DFT results

Crystal  Symmetry  System  Theory  Remark  Volume [Å^3/atom]  measured
Sb4SeTe5  P1  +1% biaxial strain in the (010) plane  PBE+D3(BJ)  doubtful: it relaxed to a cell whose proportions differ from the given one's by over 8%  30.9  -
IrCoNiSi6  I4mm  pressure: 12 GPa  PBE  -  13.0  -
Pb2TiSnO6  Pmm2  +1% (010) biaxial strain  PBE  -  14.0  -
GeBiInSe4  I-4m2  at 2 GPa  PBE  -  26.1  -
AgCuAl2  P-6m2  -  SevenNet-0 (machine-learned potential)  -  15.6  -
wurtzite AlN  P63mc  +1% uniaxial strain along [11-20]  PET-MAD-S 1.6 (machine-learned potential)  -  10.5  unstrained AlN (P63mc): volume 10.43 Å³/atom (diffraction)
WNbSi2  Immm  -  PBEsol  -  14.8  -
Ba4Ti3O10  Cmce  -2.4% [010] uniaxial strain  rigid-ion Morse (force field)  -  13.7  -
InAlPAs  R3m  -  PBEsol  -  24.1  -
Y3ScSi6N8O6  Cm  -  PBEsol  -  11.5  -
WMoC  R3m  -  optB88-vdW  -  12.5  -
MnFeCoNi9  P4mm  -  SCAN  -  10.7  -
perovskite lanthanum vanadium trioxide  Pnma  spins antiparallel between neighbouring (001) planes  PBE  -  12.1  LaVO3 (Pnma): volume 12.11 Å³/atom (diffraction)
molybdenum monophosphide  P-6m2  -  optB88-vdW  -  14.8  volume 14.35 Å³/atom (diffraction)
Ge6Si5C  P3m1  -  LDA  -  19.5  -
Sc2InAlO6  P-6m2  at 16 GPa  LDA  -  10.6  -
wolfram  Im-3m  -  PBE  -  16.0  volume 15.85 Å³/atom (diffraction)
TiWGe  P-62m  pressure: 3 GPa  r²SCAN  -  15.5  -
ZrTi2Pb2Sn2  Fmmm  -  PBE  -  23.3  -
α-tin(II) oxide  P4/nmm  +1% (001) biaxial strain  PBE+D3(BJ)  -  17.7  unstrained SnO (P4/nmm): volume 18.13 Å³/atom (296 K, diffraction)
Zr2MoN3  Immm  -  PBEsol  -  11.1  -
GeSSe  P3m1  -  PBE+D3(BJ)  -  20.8  -
Al5P2As3  R3m  -  PBE  -  22.4  -
Sr2ZrRuO6  I4/m  -  r²SCAN  -  13.0  -
VMoN2  P-3m1  -  PBEsol  -  9.1  -
Sc2GaN3  I4/mmm  -  SevenNet-l3i5 (machine-learned potential)  -  11.1  -
Ge2BiSb3Te8  Cm  at 4.5 GPa  LDA  -  27.1  -
MgZnO2  Cm  +2% biaxial strain in the (010) plane  rigid-ion Morse (force field)  -  12.0  -
m-hafnium(IV) oxide  -  -  PBEsol  -  11.3  volume 11.53 Å³/atom (diffraction)
rock-salt BaO  Fm-3m  -  PBE  -  22.0  -
TiSnS4  I-4m2  pressure: 1.5 GPa  PBE  -  23.9  -
K2AuF4  C2/m  -  PBE  -  18.5  -